DFT results

[TPSS] ordered Mo3Ge0.5Si0.5 (Pm-3): average volume per atom = 14.8 Å^3/atom
[AM05] ordered ZrNbAl0.5Ga0.5 (Cmcm): DOS within ~0.4 eV of EF = 0.809 states/eV per atom
[DFT (r2SCAN)] Ti3GeN4O2 (P1): average volume per atom = 15.8 Å^3/atom
[rMS-RPBEl] Hf2W (I4/mmm): DOS within ~0.2 eV of EF = 1.390 states/eV per atom, average electron speed at the Fermi level = 3.465 10⁵ m/s
[DFT-PBEsol] AlNi2AgO4 (I-42m), using the AgZn2AlO4 cell parameters (remark: without LO-TO splitting): highest phonon wavenumber at q = 0 (without LO–TO splitting) = 669 1/cm
[SG4] Ga3BiS2Te4 (R3m) (remark: doubtful: it includes the strain energy of another functional's geometry): formation enthalpy = -0.20 eV/atom
[DFT-PBEsol] V2Nb4C3 (P31m): DOS within ~0.2 eV of EF = 0.559 states/eV per atom
[PET-OMAD-S (machine-learned potential)] chalcopyrite silver aluminum disulfide, (001)-plane biaxial strain: +2.4%: average volume per atom = 20.9 Å^3/atom; vs experiment: unstrained AgAlS2 (I-42d): volume = 20.80 Å³/atom (diffraction)
[hybrid DFT (HSE06)] Mo2Ta5 (R-3m): average volume per atom = 17.2 Å^3/atom
[PBEsol+SOC] Mo3AlNi2 (P3m1): calculated Eg = 0.00 eV
[BEEF-vdW] ordered SnSe1.5Te0.5 (P3m1): DOS within ~0.2 eV of EF = 0.240 states/eV per atom
[BLYP] zinc-blende gallium(III) arsenide: average volume per atom = 25.5 Å^3/atom; vs experiment: volume = 22.59 Å³/atom (diffraction)
[DFT (r2SCAN)] Pd2Nb3 (I4/mmm), (001)-plane biaxial strain: +1.5%: strain perpendicular to the (001) plane = -1.152 %
[optB88-vdW] InZnPtBa (Cm): calculated Eg = 0.00 eV
[DFT-PBEsol] CaSbN (P2_1/m): formation enthalpy = -0.62 eV/atom
[rev-vdW-DF2] SnAgTi (F-43m) (remark: not the ground state): DOS within ~0.2 eV of EF = 1.414 states/eV per atom, average electron speed at the Fermi level = 1.659 10⁵ m/s, spin polarization near EF = 60.69 %, largest local magnetic moment (spin contribution) = 0.504 μB